[hybrid DFT (HSE06)] CH3BF2 (P2_1/m, No. 11): computed E_gap = 8.99 eV
[GW (G₀W₀@r²SCAN)] BaSr5O6 (Cmmm, No. 65), start: r²SCAN: computed E_gap = 4.66 eV
[hybrid DFT (HSE06)] TlVMo3S8 (P63/mmc): computed E_gap = 1.51 eV
[hybrid DFT (HSE06)] HfIBr (Pnma): computed E_gap = 1.13 eV
[PBE0] KTaF6 (Fm-3m): computed E_gap = 9.63 eV
[r²SCAN+rVV10] GdRh3Te6 (R-3): computed E_gap = 0.10 eV
[HSE06+D3] Li3AuS2 (Ibam, No. 72): computed E_gap = 2.47 eV
[r²SCANh] Rb2CoPdF6 (Fm-3m): computed E_gap = 2.06 eV
[PBE0] cryolithionite (Na3Li3Al2F12): computed E_gap = 10.35 eV
[hybrid DFT (HSE06)] NaMnF3 (Cmcm, No. 63): computed E_gap = 5.03 eV
[hybrid DFT (HSE06)] PbICl (Pnma): computed E_gap = 3.56 eV
[hybrid DFT (HSE06)] LaWN3 (Pna2_1, No. 33): computed E_gap = 1.37 eV [experiment: LaWN3 (R3c): band gap 1.2 eV (powder)]
[DFT (r2SCAN)] LaMnNi2 (Fm-3m, No. 225): computed E_gap = 0.00 eV
[r²SCAN+rVV10] MgOs2Si2 (I4/mmm, No. 139): computed E_gap = 0.00 eV
[r²SCAN+rVV10] Ni2In-type MnCoSi: computed E_gap = 0.00 eV
[DD-r²SCANH with spin-orbit coupling] Ba4OCl6 (P63mc): computed E_gap = 7.59 eV